Simulation summary

According to r2SCAN-L, AsGe3LaRh6 [P-6m2, No. 187] has a density of states N(E) averaged over approximately E_F ± 0.4 eV of 0.409 states/eV per atom.
At the DFT-r2SCAN level, the (100) surface of YScSi [I4/mmm] (6.3 Å film) shows a density of states N(E) averaged over approximately E_F ± 0.2 eV of 1.289 states/eV per atom.
According to PBEsol+SOC, CsCl-type CuGd has a density of states N(E) averaged over approximately E_F ± 0.2 eV of 0.893 states/eV per atom, a maximum site-projected spin moment of 6.779 μB and a largest absolute orbital contribution to an atom's magnetic moment of 0.072 μB.
At the r2SCAN+D3(BJ) level, AgAuCuSn [P3m1, No. 156] shows a calculated energy gap of 0.00 eV.
At the DFT-HSE06 level, a neutral O interstitial in Mg14NbGa [P-6m2] (32-atom cell) shows a density of states N(E) averaged over approximately E_F ± 0.4 eV of 0.321 states/eV per atom.
According to DFT-PBEsol, Hf_Ca (15-fold site) in Ca3Cu8Ga3 [P-1, No. 2] (on 1 of 6 sublattice sites) has a ΔE_sub of -0.20 eV.
At the DFT-PBEsol level, GaNi3Pt4 [I4/mmm, No. 139] shows an atomic volume of 13.2 Å^3/atom.
At the DFT-HSE06 level, the (001) antiperovskite GeOSr3 surface [Pnma, No. 62] (slab thickness = 3.5 Å) shows a calculated energy gap of 0.35 eV.
At the DFT-HSE06 level, 4H-S2Sn shows a calculated largest E_g near the Fermi energy of 2.147 eV and a calculated energy gap between occupied and unoccupied states of 2.147 eV. When it is measured, the band gap is 2.22 eV (4-layer polytype, optical absorption).
According to HISS, Ag4CaGa2Zn [R-3m, No. 166] has a calculated energy gap of 0.00 eV.
At the rev-vdW-DF2 level, an isolated sheet of In6S3Se2Te [Cm, No. 8] (thickness 1 layer) (remark: doubtful) shows an E_vac − E_CBM of 4.78 eV.
At the SevenNet-0 (machine-learned potential) level, the (100) Al2InNP2 surface [Imm2, No. 44] (slab thickness = 7.5 Å) shows a surface energy of 0.68 J m⁻².
At the r2SCAN+D3(BJ)-ATM level, the (010) surface of Au4CuGa [Cmmm] (5.4 Å film) shows a density of states N(E) averaged over approximately E_F ± 0.2 eV of 0.318 states/eV per atom.
According to r2SCAN+SOC, v_Pt (q = 0) in PtRu6 [C2/m, No. 12] (supercell size: 35 atoms) has a density of states N(E) averaged over approximately E_F ± 0.4 eV of 1.042 states/eV per atom.
At the DFT-PBEsol level, v_Ge (q = 0) (site 5 of 8) in Ge2Si [Pmm2, No. 25] (48-atom cell, Si-rich growth conditions) shows a formation enthalpy of 2.77 eV.
According to DFT-HSE06, the (11-20) Bi2CsNa5 surface [P3m1, No. 156] (slab thickness = 5.4 Å) has a calculated E_g (direct) of 0.485 eV.
According to DFT-HSE06, Al_Cd in AsCa2CdSb [Cmc21, No. 36] (on 1 of 6 sublattice sites) (remark: doubtful) has a ΔE_sub of 0.77 eV.
According to DFT-r2SCAN, Cd_In (site 2 of 4) in HgIn4P4S [R3m, No. 160] (on 1 of 16 sublattice sites) has an a of 4.167 Å, a lattice parameter c of 51.44 Å, an average distance from the dopant site to its 4 nearest neighbors of 2.554 Å and an atomic volume change ΔΩ/Ω_0 of -0.102 %.
According to DFT-HSE06, H_O in gahnite (Al2O4Zn) (on 1 of 16 sublattice sites) has a calculated largest E_g near the Fermi energy of 5.967 eV and a calculated energy gap between occupied and unoccupied states of 0.000 eV.
According to DFT-r2SCAN, the (010) CoPdY4 surface [C2/c, No. 15] (slab thickness = 13.1 Å) has a surface energy of 0.85 J m⁻².
At the DFT-PBEsol level, the (10-10) hexagonal Laves phase Ir2Mg surface (slab thickness = 4.5 Å) shows a surface energy of 2.06 J m⁻².
At the optB88-vdW level, Hg_Al in Al2CoS4 [I41/amd, No. 141] (on 1 of 8 sublattice sites) (remark: not the ground state; doubtful: it includes the strain energy of another functional's geometry) shows a ΔE_sub of 3.52 eV.
At the r2SCAN+SOC level, a neutral Au vacancy (4-fold site) in LaAu2Ge2 [P4/nmm] (30-atom cell, from the pure elements) (remark: doubtful: it includes the strain energy of another functional's geometry) shows a formation enthalpy of 1.00 eV.
According to DFT-HSE06, a neutral Pd-on-Ga antisite (site 1 of 3) in Ba2Pt3PdGa4 [C222] (30-atom cell, from the pure elements) (remark: doubtful: it includes the strain energy of another functional's geometry) has a formation enthalpy of 0.47 eV.
According to r2SCAN+rVV10, the (010) Al2In3N3P2 surface [Cm, No. 8] (slab thickness = 7.2 Å) has an E_vac − E_CBM of 4.14 eV.
According to DFT-PBEsol, the (11-20) AgAl4Ni3 surface [R3m, No. 160] (slab thickness = 5.4 Å) has a surface energy of 1.40 J m⁻².
According to DFT-PBEsol, the (110) AlIr2SbTa2 surface [I-42d, No. 122] (slab thickness = 6.4 Å) has a calculated energy gap of 0.00 eV.
According to r2SCAN-L, Bi_Pd (4-fold site) in Pd2Si [P31m, No. 157] (on 1 of 18 sublattice sites) (remark: doubtful: it includes the strain energy of another functional's geometry) has a ΔE_sub of 3.70 eV.
According to DFT-PBEsol, YFePdSi2 [I-4m2] (remark: without LO-TO splitting) has a top zone-centre optical mode of 435 cm-1.
At the PBEsol+SOC level, v_B (q = 0) in BMg3N3 [P4/mmm, No. 123] (supercell size: 56 atoms) (remark: doubtful: the moment doesn't fit the electron count, so bands are partly filled on this k-mesh) shows a total spin moment per cell of 1.657 μB, a maximum site-projected spin moment of 0.289 μB and a largest absolute orbital contribution to an atom's magnetic moment of 0.000 μB.
According to DFT (LDA), the (11-20) AlAs4In3 surface [P3m1, No. 156] (slab thickness = 4.2 Å) has a calculated E_g (direct) of 1.856 eV.
At the MS0 level, v_Al (q = 0) (site 3 of 4) in Al9CoMoNb [P312, No. 149] (supercell size: 36 atoms, reference: pure elements) (remark: doubtful: it includes the strain energy of another functional's geometry) shows a formation enthalpy of 1.26 eV.